Calculated properties

FeSe4Zn3 (#8)
functional: DFT (r2SCAN)
volume: 22.7 Å³ per atom

CH9P2O2N (#1)
functional: r²SCAN+rVV10
volume: 10.4 Å³ per atom

KNiPdF5 (Amm2)
functional: r²SCAN+U
volume: 13.8 Å³ per atom

I7NbTa2 (#71), nonmagnetic calculation
functional: r²SCAN+rVV10
volume: 34.9 Å³ per atom

LiPSr (#62)
functional: r²SCAN+rVV10
volume: 21.4 Å³ per atom

titanium trifluoride (TiF3) (#221)
functional: DFT (PBE)
volume: 15.4 Å³ per atom
lab value: TiF3 (R-3c): volume = 14.53 Å³/atom (diffraction)

Ba2B5O9Cl (Cc)
functional: DFT (r2SCAN)
volume: 13.4 Å³ per atom
lab value: Ba2B5O9Cl (Pnn2): volume = 13.24 Å³/atom (293 K, diffraction)

Sn3SrTe4 (#123)
functional: r²SCAN+rVV10
volume: 33.2 Å³ per atom

Fe2O9W2 (#87)
functional: r²SCAN+U
volume: 22.1 Å³ per atom

LiGaTe2 (Pna21)
functional: r²SCAN+D4
volume: 29.7 Å³ per atom

AgAsF6I2 (#10)
functional: DFT (r2SCAN)
volume: 21.6 Å³ per atom

InIrS3 (#70), nonmagnetic calculation
functional: DFT (r2SCAN)
volume: 20.2 Å³ per atom

CuPtSc (#129)
functional: DFT (r2SCAN)
volume: 16.6 Å³ per atom

Pb2PdI6 (P21/c)
functional: r²SCAN+rVV10
volume: 36.1 Å³ per atom

AsFe2S3 (#4)
functional: DFT (r2SCAN)
volume: 14.2 Å³ per atom

Br8ReTc (#3)
functional: r²SCAN+rVV10
volume: 28.3 Å³ per atom

Ga4Li5Ni3 (#164)
functional: DFT (r2SCAN)
volume: 12.4 Å³ per atom

Al4BaO8Sr (#44)
functional: DFT (r2SCAN)
volume: 13.8 Å³ per atom

GdZr2Ir3Sb3 (Imm2)
functional: DFT (r2SCAN)
volume: 22.0 Å³ per atom

2H-LiNbSe2
functional: optB86b-vdW
volume: 18.0 Å³ per atom

F6NbV (#1)
functional: r²SCAN+U
volume: 14.5 Å³ per atom

BaFe4O7 (P312)
functional: r²SCAN+U
volume: 13.3 Å³ per atom
lab value: BaFe4O7 (P63/m): volume = 13.27 Å³/atom (diffraction)

O6PdSb2 (#162)
functional: DFT (r2SCAN)
volume: 12.3 Å³ per atom

WCo2Ir4Ga (P4/mmm), no spin
functional: DFT (r2SCAN)
volume: 13.3 Å³ per atom